Computed values

tetragonal AgIn3As2Se2 (P-4m2) | LDA (remark: without LO-TO splitting) | highest Γ-point phonon frequency: 229 1/cm
rutile GeO2 | SOGGA11 (remark: without LO-TO splitting) | highest Γ-point phonon frequency: 808 1/cm; vs measured: highest zone-centre phonon = 870 cm⁻¹ (rutile, single crystal, nonpolarized backscattering Raman)
tetragonal MnRe3Ga4Si4 (I4mm), +3% uniaxial strain along [110], other dimensions held | PET-MAD-S 1.6 (machine-learned potential) (remark: without LO-TO splitting) | highest Γ-point phonon frequency: 422 1/cm
cubic Li3Ga (Fm-3m), -3.6% biaxial strain in the (110) plane, other dimensions held | HSE06 (remark: without LO-TO splitting) | highest Γ-point phonon frequency: 434 1/cm
3R-GaSe | r2SCAN+D3(BJ) (remark: without LO-TO splitting) | highest Γ-point phonon frequency: 312 1/cm; vs measured: highest zone-centre phonon = 307.4 cm⁻¹ (γ, single crystal, 298 K, A1 mode, Raman scattering)
LaPdGa2Al4 (P4/mmm) | HSE06 (remark: without LO-TO splitting) | highest Γ-point phonon frequency: 339 1/cm
HfPtPdCu (I-4m2), +2.4% biaxial strain in the (001) plane, other dimensions held | MACE-MPA-0 (machine-learned potential) (remark: without LO-TO splitting) | highest Γ-point phonon frequency: 147 1/cm
RbBaSb (P63/mmc) | AM05 (remark: without LO-TO splitting) | highest Γ-point phonon frequency: 106 1/cm
tetragonal WO3 (P4/ncc), +1.5% uniaxial strain along [110] | r²SCAN (remark: without LO-TO splitting) | highest Γ-point phonon frequency: 1076 1/cm
rhombohedral InHBrI (R3m), on the lattice of YHBrI | r2SCAN+D3(BJ) (remark: without LO-TO splitting) | highest Γ-point phonon frequency: 901 1/cm
tetragonal Sr2SeH2 (I4/mmm), +6.75% shear strain between [110] and [001] | LDA (remark: without LO-TO splitting) | highest Γ-point phonon frequency: 956 1/cm
monoclinic ordered Ba0.5Sr0.25Ca0.25S (P2/m), +2.25% uniaxial strain along [100] | r²SCAN (remark: without LO-TO splitting) | highest Γ-point phonon frequency: 249 1/cm
VCu (Pm-3m), on the lattice of VRu | r²SCAN (remark: without LO-TO splitting) | highest Γ-point phonon frequency: 178 1/cm
hexagonal Al (P6/mmm) | r²SCAN (remark: without LO-TO splitting) | highest Γ-point phonon frequency: 343 1/cm
CdO (I4/m), +3.6% uniaxial strain along [100], other dimensions held | PBEsol (remark: without LO-TO splitting) | highest Γ-point phonon frequency: 508 1/cm; vs measured: unstrained CdO (rocksalt, Fm-3m): highest zone-centre phonon = 262 cm⁻¹ (infrared measurements)
ScBi2SbS6 (P1), -2.4% uniaxial strain along [001] | PBEsol (remark: without LO-TO splitting) | highest Γ-point phonon frequency: 331 1/cm
tetragonal V3Au2 (I4/mmm) | PET-OMat-S (machine-learned potential) (remark: without LO-TO splitting) | highest Γ-point phonon frequency: 306 1/cm
tetragonal Pb3HgS4 (P4/mmm) | r²SCAN (remark: without LO-TO splitting) | highest Γ-point phonon frequency: 268 1/cm
tetragonal MgAg2SiS4 (I-4) | PET-MAD-S 1.6 (machine-learned potential) (remark: without LO-TO splitting) | highest Γ-point phonon frequency: 478 1/cm
In4SnS3 (I4/mmm) | r²SCAN (remark: without LO-TO splitting) | highest Γ-point phonon frequency: 207 1/cm
HgZnSeS (Cc), +2.4% uniaxial strain along [010] | HSE06 (remark: without LO-TO splitting) | highest Γ-point phonon frequency: 296 1/cm
tetragonal Ir2CuZn (P4mm) | MACE-MPA-0 (machine-learned potential) (remark: without LO-TO splitting) | highest Γ-point phonon frequency: 199 1/cm
monoclinic ZnBiS2I (C2/m) | PET-OMat-S (machine-learned potential) (remark: without LO-TO splitting) | highest Γ-point phonon frequency: 303 1/cm
cubic TiCr2Mn (F-43m) | HSE06 (remark: without LO-TO splitting) | highest Γ-point phonon frequency: 343 1/cm